First-principles data

Compound; Space group; Case; Functional; Remark; Result; measured
rhombohedral Rb2AuI; R-3m, no. 166; -; TPSS; -; mean atomic volume 50.1 Å³ per atom; -
orthorhombic W2IrNi; Pmm2, no. 25; uniaxially strained by +3% along [100]; BEEF-vdW; -; mean atomic volume 14.7 Å³ per atom; -
orthorhombic BaCdF4; Cmc2_1, no. 36; -; PBEsol; -; "wavenumber of the lowest-lying optical phonon at the Brillouin zone centre (negative if imaginary) 58.26 1/cm; average high-frequency dielectric constant 2.541; direction-averaged n(0) 1.594"; -
SrO2; Cmcm; +0.75% uniaxial strain along [001]; r²SCAN+D3(BJ); -; "wavenumber of the lowest-lying optical phonon at the Brillouin zone centre (negative if imaginary) 83.74 1/cm; average high-frequency dielectric constant 2.682; direction-averaged n(0) 1.638"; -
trigonal MgCd2STe2; P3m1, no. 156; -; r²SCAN; -; Debye temperature derived from elastic moduli 190.0 K; -
rhombohedral CaSnO3 (calcium stannate); R3c, no. 161; -; PBEsol; -; mean atomic volume 12.7 Å³ per atom; CaSnO3 (Pm-3m): volume 10.97 Å³/atom (diffraction)
orthorhombic NbPt2; Immm, no. 71; constrained to the NbCo2 lattice; PBEsol; without LO-TO splitting; highest phonon wavenumber at q = 0 (without LO–TO splitting) 315 1/cm; -
monoclinic K2Tl3InBr6; C2, no. 5; +1.5% biaxial strain parallel to (001); r²SCAN; -; "E_strain 0.794 meV atom⁻¹; ⟨σ∥⟩ (tension positive) 0.229 GPa"; -
triclinic OsSi4P4; P1, no. 1; uniaxially strained by -1.5% along [010]; HISS; -; calculated energy band gap 2.37 eV; -
monoclinic BeZn3Se2STe; Cm, no. 8; -; PBEsol+D3; doubtful: it includes the strain energy of another functional's geometry; formation energy -0.61 eV atom⁻¹; -
tetragonal ZrMoN; P4/nmm, no. 129; under an applied pressure of 8 GPa; PBEsol; without LO-TO splitting; highest phonon wavenumber at q = 0 (without LO–TO splitting) 594 1/cm; -
Be5Se2Te3; I-4m2; -; r²SCAN; -; "lattice parameter a 3.871 Å; c 27.20 Å; theoretical density 4.771 g cm⁻³; nearest-neighbor distance averaged over all atoms 2.354 Å"; -
fergusonite yttrium niobate; -; -; evGW0@r²SCAN; -; calculated energy band gap 5.73 eV; band gap 4.1 eV
monoclinic magnesium tungstate; -; +1% biaxial strain parallel to (001); HSE06; -; calculated energy band gap 4.94 eV; unstrained MgWO4 (wolframite, monoclinic, P2/c): band gap 4.06 eV
cubic Fe7Mn; Im-3m, no. 229; -; LDA; -; "mean density of states in a window of roughly ±0.2 eV centred on EF 1.230 states/eV per atom; spin polarization near EF 34.04 %; largest on-site spin moment 1.902 Bohr magnetons"; -
orthorhombic Ti2TaCN2; Imm2, no. 44; -; PBEsol; -; "mean density of states in a window of roughly ±0.2 eV centred on EF 0.364 states/eV per atom; G_VRH 201.1 GPa; VRH Young's modulus 494.4 GPa; Drude ħω_p (rms average over x, y and z) 6.783 eV; orientationally averaged ρλ figure of merit 7.735 10⁻¹⁶ Ω m²; ν_VRH 0.229"; -
rhombohedral NbSe2 (niobium diselenide); R-3m, no. 166; -; v2-sregTM; -; mean density of states in a window of roughly ±0.4 eV centred on EF 0.547 states/eV per atom; -
rhombohedral CsKPdH2; R3m, no. 160; -; r²SCAN; -; hole effective mass mh* harmonically averaged over directions 3.148 m0; -
trigonal BaLaPt2Bi2; P-3m1, no. 164; -; optPBE-vdW; -; mean density of states in a window of roughly ±0.2 eV centred on EF 0.521 states/eV per atom; -
rhombohedral KBrF2; R-3m, no. 166; -; PET-MAD-S 1.6 (machine-learned potential); -; mean atomic volume 24.1 Å³ per atom; -
tetragonal Sc2NbVSi2; P-4m2, no. 115; -; WC; doubtful; magnetic moment per atom 0.04 μB/atom; -
monoclinic ordered In1.5Al0.5Te3; Cm, no. 8; -; r²SCAN+D3(BJ); -; mean atomic volume 32.7 Å³ per atom; -
cubic Li3PSe4 (lithium tetraselenophosphate); P-43m, no. 215; -; SevenNet-0 (machine-learned potential); -; "G_VRH 3.32 GPa; VRH Young's modulus 8.67 GPa; c11 15.56 GPa; c12 3.46 GPa; c44 2.17 GPa; ν_VRH 0.307"; -
hexagonal NbMo3Ru4; P-6m2, no. 187; -; MACE-MPA-0 (machine-learned potential); -; mean atomic volume 15.1 Å³ per atom; -
tetragonal ordered Rb0.5Li0.5Cl; P4/nmm, no. 129; uniaxially strained by +1.6% along [001]; DD-r²SCANH+SOC; -; calculated Eg (direct) 8.656 eV; -
tetragonal HfNb3; P4/mmm, no. 123; -; PET-OMAD-S (machine-learned potential); -; "G_VRH 17.32 GPa; VRH Young's modulus 49.73 GPa; c11 151.5 GPa; c12 123.1 GPa; c13 112.6 GPa; c33 159.6 GPa"; -
SrO3; Aea2; on the lattice of CaO3; r²SCAN; -; calculated energy band gap 2.82 eV; -
cubic RhCu2; Fd-3m, no. 227; -; PBEsol; -; formation energy 0.14 eV atom⁻¹; -
tetragonal Ru3Al2Si; P4/mmm, no. 123; -; HSE12; -; mean atomic volume 12.7 Å³ per atom; -
orthorhombic CaO2 (calcium peroxide); Cmcm, no. 63; -; CHGNet 0.3.0 (machine-learned potential); doubtful: it relaxed to a cell whose proportions differ from the given one's by over 8%; mean atomic volume 14.7 Å³ per atom; -
cubic FeGa; Pm-3m, no. 221; -; PBEsol; -; compression modulus 201 GPa; -
tetragonal AuAlSe2; P4_2/m, no. 84; -; vdW-DF2; -; formation energy -0.65 eV atom⁻¹; -